DFT results

At the r2SCAN with independent particles and HSE06's gap, where absorption reaches 1 per μm level, jeppeite (potassium hexatitanate) (using the r²SCAN-relaxed structure) (remark: by direct transitions alone, 0.07 eV above the indirect gap) shows a computed E_g^opt of 4.56 eV. In experiments on it, the band gap is 3.5 eV (powder).
According to HSE06+D3, rock salt europium monotelluride (#225) has a highest zone-center phonon frequency with LO-TO splitting of 150 1/cm and a longitudinal optical phonon frequency at the Γ point of 150 1/cm. When EuTe (phase not stated) is measured, the zone-centre LO phonon is 145 cm⁻¹ (1.8 K, resonant Raman scattering).
At the GGA-PBE level, Mo2Bi2O9 (#14) shows a formation energy per atom of -1.74 eV atom⁻¹.
According to vdW-DF2, rubidium chlorate (#160) has a V/N of 18.2 Å3/atom. Experimentally, it has a volume of 17.51 Å³/atom (diffraction).